Computed values

Formula & Symmetry & Case & Theory & Remark & Result & observed \\
\hline
BaAg4As2(001) & P4_2/mnm, No. 136 & 8.6 Å slab & vdW-DF2 & doubtful: it includes the strain energy of another functional's geometry & surface energy 0.61 J/m2 & - \\
Ge11Si & C2, No. 5 & P_Ge defect (site 4 of 8), on 1 of 33 sublattice sites & PBEsol & - & computed gap between filled and empty levels 0.000 eV & - \\
PtTa2Se6 & C2/m, No. 12 & freestanding sheet, number of layers: 2 & HISS & - & density of states within about 0.2 eV of the Fermi level 0.119 states/eV per atom & - \\
RbScGeBr6(11-20) & P312, No. 149 & 3.5 Å slab & r²SCAN & doubtful: it includes the strain energy of another functional's geometry & surface energy 0.15 J/m2 & - \\
B-Ta2O5 & C2/c & - & HSEsol & - & computed smallest direct gap 4.754 eV & Ta2O5 (Amm2): band gap 4.0 eV (powder, diffuse reflectance) \\
CaRh2GeP(100) & I4mm, No. 107 & 4.0 Å slab & MS0 & - & density of states within about 0.2 eV of the Fermi level 0.536 states/eV per atom & - \\
MgPd14In & P4/mmm, No. 123 & neutral V_Pd defect (site 4 of 5), 32-site supercell & HISS & - & density of states within about 0.4 eV of the Fermi level 0.626 states/eV per atom & - \\
Sn4GeSi7 & Cm, No. 8 & neutral V_Si defect (site 2 of 7), 36-atom supercell, elemental reference states & LDA & doubtful: it includes the strain energy of another functional's geometry & formation energy 1.32 eV & - \\